Computed values

formula; space group; case; method; calculated band gap [eV]; lab value
Co-Mn compound CoMn₈; I4/mmm, #139; at the lattice parameters of CoNi₈; HISS; 0.00; -
Be₂Hg₄Se₅Te; Cm, #8; (001) biaxial strain, ε = -3%; r²SCAN; 0.50; -
Mo; -; (111) biaxial strain, ε = -0.8%; revTPSS; 0.00; unstrained Mo (Im-3m): band gap 0 eV (a metal, no gap)
Mn-Ru-Pd-Al compound MnRuPdAl; F4̄3m, #216; at the lattice parameters of MnRuNiAl; LDA; 0.00; -